First-principles data

- monoclinic HfCoIr2Si4 (Pm, no. 6): PBEsol atomic volume 14 Å^3/atom
- D022 NbAl3, +2.25% equibiaxial strain in (001): MS2 atomic volume 16 Å^3/atom
- MgGaAlSe4 (I-4): PBEsol atomic volume 25 Å^3/atom
- AuAlTe2 (I4/mcm): PBE atomic volume 27 Å^3/atom
- trigonal CdZnS2 (P3m1, no. 156), under an applied pressure of 6 GPa: PBEsol atomic volume 20 Å^3/atom
- TaNbO5 (P21/m), +0.8% biaxial strain in the (001) plane: PBE atomic volume 14 Å^3/atom
- monoclinic Sc5InAlN7 (Cm, no. 8), -0.8% equibiaxial strain in (001): r²SCAN atomic volume 11 Å^3/atom
- rhombohedral CuAlC2O6 (R-3, no. 148): WC atomic volume 9 Å^3/atom
- orthorhombic GeSi2O6 (C222, no. 21), +3% strain applied along the [001] axis: MACE-MPA-0 (machine-learned potential) atomic volume 15 Å^3/atom
- hexagonal WHfSe4 (P-6m2, no. 187): PBE+D3(BJ) atomic volume 22 Å^3/atom
- hexagonal NaCu2 (P6/mmm, no. 191): PBEsol atomic volume 15 Å^3/atom
- orthorhombic Cs3RbF4 (Cmmm, no. 65), +1.5% strain applied along the [100] axis: PBE atomic volume 28 Å^3/atom
- monoclinic Pt2PdNiSi4 (Pm, no. 6): PBEsol atomic volume 14 Å^3/atom
- monoclinic SbTeI (P21/c, no. 14): PBE+D3(BJ) atomic volume 36 Å^3/atom [lab value: SbTeI (C2/m): volume = 34.63 Å³/atom (diffraction)]
- β-Ti: MEAM (force field) atomic volume 17 Å^3/atom [lab value: volume = 17.68 Å³/atom (298 K, diffraction)]
- monoclinic TaSiC2 (Pm, no. 6), -1.5% strain applied along the [001] axis: PBE atomic volume 12 Å^3/atom
- 4H-SiC (P63mc), at 10 GPa: Tersoff (force field) atomic volume 10 Å^3/atom [lab value: SiC (24-layer polytype, R3m) at ambient pressure: volume = 10.37 Å³/atom (diffraction)]
- rhombohedral Mg2TiSiO6 (R3, no. 146), -2.4% strain applied along the [11-20] axis: PBEsol atomic volume 9 Å^3/atom
- monoclinic In6P4AsSb (Cm, no. 8): SevenNet-0 (machine-learned potential) atomic volume 28 Å^3/atom
- Sr2TiPbO6 (Amm2): r²SCAN atomic volume 14 Å^3/atom
- tetragonal Nd2CuO4 (I4/mmm, no. 139), -0.75% strain applied along the [001] axis: MACE-MPA-0 (machine-learned potential) atomic volume 14 Å^3/atom [lab value: unstrained Nd2CuO4 (I4/mmm): volume = 13.45 Å³/atom (20 K, diffraction)]
- wurtzite BP (P63mc, no. 186): LDA atomic volume 11 Å^3/atom [lab value: BP (F-43m): volume = 11.68 Å³/atom (diffraction)]
- trigonal InAlPSb (P3m1, no. 156): PBEsol atomic volume 27 Å^3/atom
- trigonal Ga3As2Sb (P3m1, no. 156): WC atomic volume 25 Å^3/atom